First-principles data

We ran PBE+D3(BJ) on ordered MoS0.5Se1.5 (space group P-6m2, no. 187) ((0001) biaxial strain, ε = +0.75%) and found that its cell volume per atom is 19 Å³ per atom.

We ran DFT-PBEsol on the lead tin ruthenium oxide Pb3SnRu2O9 (space group P4/mmm, no. 123) ((001) biaxial strain, ε = +1.5%) and found that its cell volume per atom is 13 Å³ per atom.

When ordered InAs0.5Sb0.5 (space group C222, no. 21) ([100] axis strained uniaxially by -1%) is calculated with DFT-PBE, the cell volume per atom is 26 Å³ per atom.

In the lab, SiO2 (P3121) shows a volume of 12.56 Å³/atom (diffraction). We ran rigid-ion Morse (force field) on fluorite-type silica (space group Fm-3m, no. 225) and found that its cell volume per atom is 8 Å³ per atom.